Calculated properties

- La₂W₂N₅ (P4/mmm, no. 123): DFT-r2SCAN reflectance (450 nm) 34 %, reflectance (550 nm) 37 %, reflectance (633 nm) 35 %, reflectance (650 nm) 35 %
- RbNTeO₃F₄ (P1̄, no. 2): DFT-r2SCAN volume 15.7 Å³ per atom [expt.: RbNTeO3F4 (P1): volume 16.37 Å³/atom (diffraction)]
- Fe3Cr2V(PO4)6 (P1): r2SCAN+U site moments (V) -1.47 μB
- BaLuCuFeO₅ (P4mm, no. 99): r2SCAN+U hole mass (in the ab plane) 0.38 m_e
- rock-salt YbS (Fm-3m): DFT-r2SCAN bulk over shear modulus 1.22, longitudinal sound speed 4.23 km/s, transverse sound speed 2.64 km/s, mean sound speed 2.91 km/s, Debye temperature 312 K, minimum lattice thermal conductivity 0.69 W/(m K)
- TiMoZn₆ (P4/mmm, no. 123): DFT-r2SCAN shear modulus 74.7 GPa, Young's modulus 189 GPa, Poisson ratio 0.26, density 7.82 g/cm³, hydrostatic bulk modulus 133 GPa, universal anisotropy index 0.54
- LiPbInCl₆ (P3̄1c, no. 163): r2SCAN+rVV10 shifted to the HSE06 gap refractive index at long wavelengths 1.92, electronic permittivity 3.68, refractive index at 589 nm 1.97, birefringence at long wavelengths 0.002, birefringence at 589 nm 0.002, Abbe number 24
- SrCaInN (Cmcm, no. 63): DFT-r2SCAN absorption of a small sphere in water (400 to 700 nm) 20 μm²/μm³, absorption of a small sphere in water (700 to 1350 nm) 9.5 μm²/μm³
- lanthanum hafnium oxide (Cmc2₁, no. 36): DFT-r2SCAN electron density of states mass 2.9 m_e, effective density of conduction states at 300 K 1.2e+20 per cm³, distance to the next conduction band 0.18 eV, hole mass 4.9 m_e, hole density of states mass 8.7 m_e, effective density of valence states at 300 K 6.4e+20 per cm³
- Ca2NiSn6 (Amm2): DFT-r2SCAN interband ε2 (3 eV) 12, interband ε2 (5 eV) 6.1
- Mn₆Co₅Ge (Cmmm, no. 65): DFT-r2SCAN field gradient Vzz (Ge) 0.56 ×10²¹ V/m², field gradient's asymmetry (Ge) 0.81, quadrupole coupling size (Ge) 2.65 MHz, highest NQR line (Ge) 0.418 MHz
- ordered Hf₀.₅Ti₀.₅RhSb (Pm, no. 6): DFT-HSE06 calculated band gap 1.45 eV
- C₁₃H₁₄FNO₂S₂Si (P1̄, no. 2): r2SCAN+rVV10 mean electron effective mass 46.00 electron masses
- SrCaSn (P6₃/mmc, no. 194): DFT-r2SCAN reflectance (450 nm) 53 %, reflectance (550 nm) 55 %, reflectance (633 nm) 50 %, reflectance (650 nm) 49 %
- erbium monosilicide (Pnma, no. 62): DFT-r2SCAN elastic constant (C11) 176 GPa, elastic constant (C12) 69.3 GPa, elastic constant (C13) 51.5 GPa, elastic constant (C22) 196 GPa, elastic constant (C23) 37.6 GPa, elastic constant (C33) 208 GPa
- spinel magnesium ferrite: r2SCAN+U mean Bader basin volume (Mg) 5.3 Å³, mean Bader basin volume (Fe) 7.5 Å³, mean Bader basin volume (O) 13.9 Å³